When triclinic C6Br8O4 in P-1, no. 2 (pressurized to 3 GPa) is calculated with r²SCAN+D3(BJ), the volume per atom is 18 Å3/atom.
We ran DFT-PBEsol on Nb2Ni2Zn3 in C2/m (+2% uniaxial strain along [010]) and found that its volume per atom is 14 Å3/atom.
When orthorhombic Ir3SiO8 in Immm, no. 71 is calculated with DFT-r2SCAN, the volume per atom is 10 Å3/atom.
Experiment gives CoB2SnO6 (R-3) a saturation moment per atom of 0.213 μB (powder, in a saturating field, 1.8 K, saturation magnetization in fields up to 14 T). We ran DFT-r2SCAN on rhombohedral CoB2SnO6 in R-3, no. 148 and found that its total magnetic moment per atom is 0.3 μ_B/atom.
We ran DFT-PBEsol on rhombohedral Pb4STe3 in R-3m, no. 166 (remark: doubtful) and found that its electron band mass is 0.27 m_0.
When tetragonal Ni4AgAl5 in P4/mmm, no. 123 is calculated with SCAN (remark: doubtful: it includes the strain energy of another functional's geometry), the heat of formation is -0.7 eV atom⁻¹.
We ran rev-vdW-DF2 on trigonal HfMo3Se2Te6 in P3m1, no. 156 ([0001] axis strained uniaxially by -2.4%) and found that its volume per atom is 25 Å3/atom.
We ran HLE16 on rhombohedral Be2Zn3S3Te2 in R3m, no. 160 (+5.4% shear, axes [0001] and [1-100]) and found that its calculated lowest direct bandgap is 1.662 eV.
When Fe7Pb in I4/mmm is calculated with PET-OMat-S (machine-learned potential), the K0 is 120 GPa.
We ran MACE-MPA-0 (machine-learned potential) on trigonal Ga6NP4As in P3m1, no. 156 and found that its K0 is 77 GPa.
We ran DFT-r2SCAN on trigonal Ga4N2PAs in P3m1, no. 156 (ordered P3m1 structure with 10% unlike-atom pairs) and found that its heat of formation is -0.3 eV atom⁻¹.
We ran DFT-HSE06 on monoclinic ScMgAg2Au3 in C2, no. 5 and found that its heat of formation is -0.4 eV atom⁻¹.
When monoclinic Mg2B3 in C2/m, no. 12 is calculated with DFT-PBEsol (remark: without LO-TO splitting), the highest Γ-point phonon frequency is 1303 cm⁻¹.
We ran DFT-HSE06 on monoclinic BaKBiTe3 in P21/m, no. 11 (cell parameters taken from BaAgBiTe3) and found that its calculated Eg is 0.9 eV.
When tetragonal Pb2ZnSnTe4 in P4/mmm, no. 123 is calculated with PET-MAD-S 1.6 (machine-learned potential), the G_VRH is 20.95 GPa, the Young's modulus (Voigt–Reuss–Hill average) is 53.54 GPa, the elastic tensor component C11 is 66.42 GPa, the elastic tensor component C12 is 38.60 GPa, the elastic tensor component C13 is 12.85 GPa and the elastic tensor component C33 is 100.5 GPa.
Experiment gives BiSBr (Pnma) a volume of 26.00 Å³/atom (diffraction). We ran r²SCAN+D3(BJ) on demicheleite-(Br) (BiSBr) in Pnma and found that its volume per atom is 27 Å3/atom.